Task: estimate the DFT (r2SCAN) result for tetragonal B4CO4 (I-4, tetragonal) (at 2.5 GPa).
Answer: volumetric strain -0.920 %

Q: What does PET-OMAD-S (machine-learned potential) give for δ-tungsten mononitride?
A: The cell volume per atom is 10 Å3/atom.
In the lab, it shows a volume of 10.23 Å³/atom (diffraction).